When a FrRb2TaTe4(100) slab (space group I-42m) (8.7 Å film) is calculated with HISS (remark: doubtful: it includes the strain energy of another functional's geometry), the surface energy per unit area is 0.1 J/m^2.
We ran r2SCAN-L on the point defect Al_Si (site 2 of 3) in SrSi6 (space group Cmcm) (1 in 36) (remark: doubtful: it includes the strain energy of another functional's geometry) and found that its substitutional energy is -0.4 eV.
When the point defect Zn_Sc in AlB2-type ScB2 (1 in 8) is calculated with DFT (LDA) (remark: doubtful: it includes the strain energy of another functional's geometry), the substitutional energy is 3.7 eV.
When a HfTi4N4(001) slab (space group I4/m) (8.4 Å film) is calculated with DFT-HSE06 (remark: doubtful: it includes the strain energy of another functional's geometry), the surface energy per unit area is 1.6 J/m^2.
When a neutral Sr vacancy in SrMgAgAl2 (space group Imm2) (25-atom cell, from the pure elements) is calculated with DFT-HSE06 (remark: doubtful: it includes the strain energy of another functional's geometry), the E_form is 3.2 eV.
When the point defect Vac_Nb× (site 2 of 3) in Nb10Ge7 (space group P-31m) (34-atom cell) is calculated with DFT-HSE06, the density of states N(E) averaged over approximately EF ± 0.4 eV is 0.425 states/eV per atom.
When Zr3SSe4Te (space group P3m1) is calculated with rev-vdW-DF2, the density of states N(E) averaged over approximately EF ± 0.4 eV is 0.172 states/eV per atom.
We ran DFT-r2SCAN on the point defect Na_Si (site 2 of 2) in 4H-SiC (1 in 16) and found that its calculated E_LUMO − E_HOMO is 0.000 eV.
We ran HISS on cubic TiS2 (space group Fd-3m) and found that its calculated largest eigenvalue gap in the neighborhood of the Fermi level is 0.616 eV and its calculated E_LUMO − E_HOMO is 0.616 eV. Experimentally, TiS2 (P-3m1) has a band gap of 0.3 eV (give or take 0.1, an indirect gap, at an unstated temperature, by angle-resolved photoemission, on a nearly stoichiometric sample).
When the point defect Fe_Cd in orthorhombic CdP2 (25% Fe) is calculated with DD-r2SCANH, the calculated largest eigenvalue gap in the neighborhood of the Fermi level is 1.599 eV, the calculated E_LUMO − E_HOMO is 1.599 eV, the total spin magnetic moment of the cell is 4 μB and the maximum local spin moment is 3.480 μB. Experiment gives undoped CdP2 (phase not stated) a band gap of 1.93 eV (approximate).
We ran DFT-HSE06 on Pb substituting for Ag in Mg2AgInSe4 (space group Cm) (1 in 4) (remark: doubtful: it includes the strain energy of another functional's geometry) and found that its substitutional energy is 1.2 eV.
We ran DFT-PBEsol on a neutral F vacancy (6-fold site) in Rb2KMnF6 (space group I4/m) (30-atom cell) and found that its total spin magnetic moment of the cell is 13 μB and its maximum local spin moment is 3.744 μB.
We ran r2SCAN+rVV10 on a Ni8Sb(001) slab (space group I4/mmm) (3.6 Å film) and found that its calculated energy band gap is 0.0 eV.
We ran r2SCAN+rVV10 on Co3RhTe4Br4 (space group R3m) and found that its K0 is 34 GPa.
When the point defect Sn_Si in Ta5B2Si (space group Fmmm) (1 in 4) is calculated with r2SCAN+D3(BJ)-ATM+SOC, the substitutional energy is 2.6 eV.
When the point defect Ni_Cu× in Mg2NiCu3 (space group R-3m) (24-atom cell) is calculated with DFT-HSE06, the density of states N(E) averaged over approximately EF ± 0.4 eV is 0.304 states/eV per atom.
When a Ti6Co7(10-11) slab (space group R-3m) (12.1 Å film) is calculated with DFT-r2SCAN (remark: doubtful), the average nearest-neighbor distance is 2.472 Å, the vertical distance between the film's topmost and bottommost nuclei is 11.51 Å and the shortest nearest-neighbor distance is 2.315 Å.
We ran DFT-PBEsol on an YHOSe(100) slab (space group P21/m) (15.4 Å film) and found that its E_vac − E_VBM is 5.2 eV.
When the point defect Ga_In× (site 1 of 2) in In2GaAl3Sb6 (space group Pm) (24-atom cell, from the pure elements) is calculated with DFT-r2SCAN, the E_form is 0.0 eV.
When a RuAl2(101) slab (space group I4/mmm) (5.9 Å film) is calculated with DFT (LDA), the calculated energy band gap is 0.0 eV. Experimentally, bulk RuAl2 (Fddd) has a band gap of 0.3 eV (polycrystal, 95% dense, Arrhenius fit of resistivity above 500 K).
We ran DFT-HSE06 on ordered In0.75Ga0.25As (space group Amm2) and found that its calculated largest eigenvalue gap in the neighborhood of the Fermi level is 0.496 eV and its calculated E_LUMO − E_HOMO is 0.496 eV. In experiments on In0.75Ga0.25As (alloy, F-43m), the band gap is 0.57 eV (12 K, band-to-band photoluminescence peak).
We ran DFT-PBEsol on the (010) surface of SrMgSn (space group Pnma) (9.7 Å film) and found that its CBM depth below vacuum is 2.5 eV.
We ran DFT-r2SCAN on the point defect Vac_Ni× (next to 4 Al and 8 Ni) in ZrNi6Al (space group P4/mmm) (32-atom cell, from the pure elements) and found that its E_form is 1.7 eV.
When Ca8Pd6CuAg (space group Fmm2) is calculated with PET-OMAD-S (machine-learned potential), the Voigt–Reuss–Hill shear modulus is 19.89 GPa, the Young's modulus E in the Hill approximation is 52.42 GPa, the ω_max(Γ) of the simulation cell is 204.6 1/cm, the formation energy referenced to the Pmm2 phases of Ca4Pd3Cu and Ca4Pd3Ag is 1.104 meV per atom, the ν_VRH is 0.318 and the longitudinal wave velocity of the polycrystalline aggregate is 3.814 km/s.